compound, space group, system, functional, remark, computed minimum direct band gap [eV], measured
Hf2SnSe6, P-31m, "sheet, 1 layer", HSE06+D3, -, 1.487, -
MgO6Ti3 (11-20), R-3, 10.3 Å slab, GGA-PBEsol, doubtful: the gap is so narrow that the bands may be crossed or inverted, 0.218, -
Rb2PdH4, I4/mmm, -, HSE, -, 3.821, -
Rb2AuCuTe2, -, "(100) film, about 8 Å thick (on the ordered crystal's own axes)", HISS, -, 2.410, -
Br6CsGeSb, P312, -, HSEsol, -, 3.466, -
KRbSe5 (010), Cm, 16.8 Å slab, r²SCAN, -, 1.039, -
F3Pb (001), Fm-3m, 13.5 Å slab, HSE, -, 3.956, -
InSSbSn (11-20), R3m, 7.1 Å slab, HSE, -, 1.071, -
TaVMo2O11, R3m, "sheet, 1 layer", HSE03, -, 2.386, -
AlCoLa2O6 (11-20), R-3, 8.0 Å slab, HSE, -, 3.147, -
I7Nb3Te, P3m1, "nanosheet, 1L", HSE06+D3(BJ), -, 1.377, -
Al2In3P5 (010), C2/m, 3.7 Å slab, HSE12+SOC, -, 0.915, "Al2In3P5 (alloy, P63mc): band gap 2.23 eV (nanostructure, 300 K, photoluminescence)"
PbO2, Pnnm, -, GGA-PBEsol, doubtful: the gap is so narrow that the bands may be crossed or inverted, 0.093, -
AlIn4N3P2 (11-20), R3m, 7.3 Å slab, HSE, -, 1.323, -
O4TaY (100), Pmn21, 3.5 Å slab, GGA-PBEsol, -, 3.669, bulk O4TaY (C2/c): band gap 5.0 eV (transmittance)
Al2CaSe4, I422, -, SCAN, -, 3.566, -
AsIn3P2 (100), Pmn21, 8.4 Å slab, LDA, -, 1.106, -
Zr4S5SeTe2, Pm, "sheet, 2 layers", r2SCAN+SOC, doubtful: the gap is so narrow that the bands may be crossed or inverted, 0.232, -
BaThSb2, R-3m, "(11-20) surface, 4.6 Å film", HSE, -, 1.714, -
As4Ga4HgS (11-20), R3m, 8.0 Å slab, AM05, -, 1.442, -
O3SiZn, Pnc2, -, vdW-DF3-opt2, -, 3.078, -
AgBSe2 (110), I-42d, 8.0 Å slab, HSE, -, 2.626, -
I2RbTl (10-10), R-3m, 5.8 Å slab, N12-SX, doubtful: a label or description may not fit the structure that was computed, 3.592, -
In2Al3P3As2, Imm2, -, HSE, -, 1.983, -